Computed values

We ran HSE06 on the Hg1 Te2 Zn1 (11-20) surface [R3m] (11.3 Å slab) and found that its calculated smallest direct gap is 1.526 eV. When YAlO3 [R-3c] is calculated with LDA, the calculated smallest direct gap is 5.070 eV. We ran B3LYP on a (110)-oriented surface of CaCrO4 (calcium chromate) [I41/amd] (10.4 Å slab) (remark: doubtful) and found that its calculated smallest direct gap is 3.856 eV. We ran vdW-DF-cx on Cd2 S2 Se1 Zn1 [I-4m2] and found that its calculated smallest direct gap is 1.112 eV. We ran HSE06@PBE on the Br1 Cl1 Cs2 (10-10) surface [R-3m] (7.4 Å slab) and found that its calculated smallest direct gap is 4.702 eV. When the Ba1 Ca1 S2 (11-20) surface [R-3m] (4.2 Å slab) is calculated with HSE06@PBE, the calculated smallest direct gap is 3.624 eV. We ran PBE+D3(BJ) on a nanosheet of Bi1 Sb3 Se4 Te2 [Pm] (1L nanosheet) and found that its calculated smallest direct gap is 1.151 eV. When a nanosheet of Pt1 S1 Se3 Sn1 [Pm] (1L nanosheet) is calculated with HSE06@PBE, the calculated smallest direct gap is 1.798 eV. When the Cd1 Cs2 F4 (001) surface [I4/mmm] (7.4 Å slab) is calculated with PBE, the calculated smallest direct gap is 4.601 eV. When Al3 As2 Ga3 P1 Sb3 [P31m] is calculated with HSE06@PBE, the calculated smallest direct gap is 0.729 eV. When a nanosheet of orthorhombic germanium monoselenide (3L) is calculated with HSE06, the calculated smallest direct gap is 1.440 eV. Experiment gives GeSe (Pnma) a smallest direct gap of 1.52 eV (nanostructure, 4 layers, diffuse reflectance). When CaAl2Si2-type BaCd2As2 [P-3m1] is calculated with HSE06, the calculated smallest direct gap is 0.886 eV. When it is measured, the band gap is 0.73 eV (powder, photoluminescence).